Computed values

GaFe₃C (R-3m); DFT (r2SCAN); K_0 159 GPa
InZnON (Pca2₁); DFT (r2SCAN); K_0 137 GPa
thiospinel CuIr2S4 (Fd-3m); DFT (r2SCAN); K_0 125 GPa
NiMoTi₃ (Cmcm); DFT (r2SCAN); K_0 159 GPa
Cu₂LuO₄ (I4₁/a); r²SCAN+U; K_0 182 GPa
NaY(SeO3)2 (R3); r²SCAN+rVV10; K_0 36 GPa
rubidium difluorophosphate (Pnma); DFT (PBEsol); K_0 14 GPa
Tl₆Si₂O₇ (P-3); DFT (r2SCAN); K_0 21 GPa
Sn₂La₄O (I4/mmm); DFT (r2SCAN); K_0 62 GPa
SrLaZn10 (Pmmm); DFT (r2SCAN); K_0 72 GPa
NiSbAs (Pmn2₁); r²SCAN+rVV10; K_0 113 GPa
tristrontium uranate (P2₁/c); DFT (r2SCAN); K_0 102 GPa
olivine ferric phosphate; r²SCAN+U; K_0 61 GPa [observed: FePO4 (P3121): bulk modulus 24.2 GPa (high-pressure neutron powder diffraction)]
Ni₂Nd₃Ge₂ (Pbcm); DFT (r2SCAN); K_0 86 GPa
Heusler InCu₂Sc (Fm-3m); DFT (r2SCAN); K_0 109 GPa
VTa₅ (Cmmm); DFT (PBEsol); K_0 204 GPa
SnTi₃O₈ (P2); DFT (r2SCAN); K_0 217 GPa
La₃Sb₂S (Fddd); r²SCAN+rVV10; K_0 64 GPa
BaBiSb (P21/m); DFT (r2SCAN); K_0 30 GPa
Al₃CoO₆ (R3); r²SCAN+U; K_0 259 GPa
Zr₄SiC₃ (P6₃/mmc); DFT (r2SCAN); K_0 186 GPa
stillwellite-type PrGeBO₅ (P3₁); r²SCAN+rVV10; K_0 151 GPa
V₆CdCu₉Rb₂O₂₆ (Pm); r²SCAN+U; K_0 97 GPa
Sc₃N₂S (P-3m1); r²SCAN+rVV10; K_0 168 GPa
Pd₁₂Mn₃Ta (P4/mmm); DFT (r2SCAN); K_0 173 GPa
YTe5 (Cmcm); r²SCAN+D4; K_0 19 GPa
TlSbP₂S₆ (P2₁); r²SCAN+rVV10; K_0 22 GPa
NbSr₃NaO₆ (R-3c); r²SCAN+rVV10; K_0 105 GPa
InCuTi (P6₃/mmc); DFT (r2SCAN); K_0 112 GPa
MgSc₃N (Pm-3m); DFT (r2SCAN); K_0 96 GPa
NiV₈ (I4/mmm); DFT (r2SCAN); K_0 200 GPa
TmSbO₄ (P-1); DFT (r2SCAN); K_0 166 GPa